RPBE gives HfTi2SnO8 in Imm2 a volume of 12.0 Å³ per atom.
LDA gives the point defect Cl$_{S}$ (3-fold site) in Sb$_2$S$_3$ in R-3m (site fraction 1/21) a computed gap between filled and empty levels of 0.000 eV.
rSCAN gives the (100) surface of Al3As2Sb in Imm2 (8.3 Å film) an electron affinity of 4.23 eV.
r2SCAN gives a film with its surfaces parallel to the (001) planes of cobalt selenide Co$_3$Se$_4$ (~11 Å thick, outermost Se replaced by Te) a work function of 4.71 eV.
PBEsol gives the point defect S$_{N}$ (site 2 of 4) in ordered In$_{0.75}$Ga$_{0.25}$N in P3m1 (site fraction 1/16) a lattice constant a of 3.481 Å, a lattice constant c of 11.43 Å, a mean distance from the doped site to its 4 nearest neighbours of 2.383 Å and a change in volume per atom of 3.656 %.
revTPSS predicts that the neutral point defect Va$_{Ti}$ in Ti in Fm-3m (27-atom simulation cell) has a density of states within about 0.4 eV of the Fermi level of 1.601 states/eV per atom.
PBEsol gives rutile SnO$_2$ in P4$_2$/mnm a volume of 12.2 Å³ per atom. In the lab, it shows a volume of 11.92 Å³/atom (diffraction).
SevenNet-0 (machine-learned potential) predicts that Sb substituting for Ca in CaCuO2 in P4/mmm (1 in 8) has a substitution energy of 4.04 eV.
PET-MAD-S 1.6+D3(BJ) (machine-learned potential) gives the cadmium zinc sulfide Cd$_2$ZnS$_3$ in C2 a volume of 22.9 Å³ per atom.
SevenNet-0 (machine-learned potential) predicts that ordered Sn$_{0.5}$Si$_{0.5}$O$_2$ in P2 has a bulk modulus of 22 GPa.
PET-OMat-S (machine-learned potential) gives Ni8Ag2Cu2SnSb3 in I4/mmm a volume of 14.1 Å³ per atom.
PBE predicts that the (11-20) surface of MgPbSSe in R3m (8.1 Å film) has an ionization energy of 5.17 eV.
HSE06@PBE predicts that the (100) facet of SnSi$_2$Ge$_3$ in I-4m2 (H-terminated 4.1 Å slab) has a computed band gap of 2.09 eV.
LDA predicts that the (010) facet of alpha-SnS in Pnma (film thickness 6.0 Å) (remark: doubtful) has an ionization energy of 5.18 eV. As measured, SnS (Pnma) has an ionisation energy of 4.71 eV (single crystal, 300 K, XPS).
r2SCAN+rVV10 gives the neutral point defect Va$_{As}$ in AsSbSe$_3$ in Pnma (40-atom simulation cell) a net spin moment of the cell of 0.999 μB and a largest spin moment on one atom of 0.179 μB.
HSE06@PBE gives the (11-20) facet of ordered Mg$_2$Si$_{0.5}$Ge$_{0.5}$ in R-3m (film thickness 9.0 Å) a computed band gap of 0.89 eV.